First-principles data

LiC (space group Immm), +1.6% biaxial strain in the (001) plane by DFT (PBEsol) → B_0 40 GPa; vs experimental value: unstrained LiC (Immm): bulk modulus 39 GPa (powder, synchrotron XRD in a diamond anvil cell)
orthorhombic AlMo3 (space group #71) by DFT (PBEsol) → B_0 229 GPa
tetragonal Al2NbTi (space group #139) by DFT (PBEsol) → B_0 139 GPa
zinc blende beryllium selenide (space group #216) by DFT (PBEsol) → B_0 81 GPa; vs experimental value: bulk modulus 92.2 GPa (zinc blende (B3), powder, 300 K)
TiCuIrAl (space group F-43m) by DFT (PBEsol) → B_0 195 GPa
YNi2Si2 (space group I4/mmm) by PET-OMAD-S (machine-learned potential) → B_0 138 GPa
tetragonal Al3CoNiRu (space group #99) by PET-OMAD-S (machine-learned potential) → B_0 178 GPa
tetragonal GaN2Y (space group #115) by LAK → B_0 134 GPa
cubic ordered CdTe0.25Se0.75 (space group #215) by DFT (PBEsol) → B_0 49 GPa
HfPtSi (space group F-43m) by PET-OMat-S (machine-learned potential) → B_0 178 GPa
CuAu-ordered InGaP2 (space group P-4m2), -1.5% biaxial strain in the (001) plane by DFT (PBEsol) → B_0 81 GPa
trigonal ordered Mg0.5Zn0.5Se (space group #156) by PET-OMAD-S (machine-learned potential) → B_0 53 GPa
hexagonal GeMgSr (space group #187) by DFT (PBEsol) → B_0 36 GPa
orthorhombic LiZn (space group #51) by DFT (PBEsol) → B_0 43 GPa
tetragonal Al2CuPt (space group #123) by PET-OMat-S (machine-learned potential) → B_0 151 GPa
Hf2RuC (space group P63/mmc) by MACE-MPA-0 (machine-learned potential) → B_0 165 GPa
B2 rhodium aluminide, external pressure of 6 GPa by DFT-LDA → B_0 254 GPa
trigonal CdPb2STe2 (space group #164) by DFT (PBEsol) → B_0 53 GPa
trigonal AlInN3Sc (space group #156) by DFT (PBEsol) → B_0 213 GPa
rhombohedral CsSbF6 (cesium hexafluoroantimonate) (space group #148) by DFT (PBEsol) → B_0 11 GPa
fcc gold by DFT-LDA → B_0 198 GPa; vs experimental value: bulk modulus 167 GPa (fcc, ultrasonic)
hexagonal CRuTi2 (space group #194) by MACE-MPA-0 (machine-learned potential) → B_0 183 GPa
rock salt barium sulfide (space group #225) by DFT (PBEsol) → B_0 47 GPa; vs experimental value: bulk modulus 55.1 GPa (diamond-anvil powder XRD)
tetragonal CuIr (space group #123) by DFT (PBEsol) → B_0 264 GPa
cubic KCaF3 (potassium calcium fluoride) (space group #221) by DFT (PBEsol) → B_0 53 GPa
monoclinic B4NP3 (space group #8) by DFT (PBEsol) → B_0 191 GPa
tetragonal Ge4NbTa2Ti (space group #119) by DFT (PBEsol) → B_0 152 GPa
ZrSc3N4 (space group Pm-3m) by DFT (PBE) → B_0 216 GPa
rhombohedral Al3BaH3Si3Sr2 (space group #146) by PET-OMAD-S (machine-learned potential) → B_0 51 GPa
tetragonal LaOs2Si2 (space group #139) by PET-OMAD-S (machine-learned potential) → B_0 138 GPa
hexagonal AlCMo2 (space group #187) by r2SCAN meta-GGA → B_0 223 GPa
rhombohedral MgPbSe2 (space group #166) by DFT (PBEsol) → B_0 59 GPa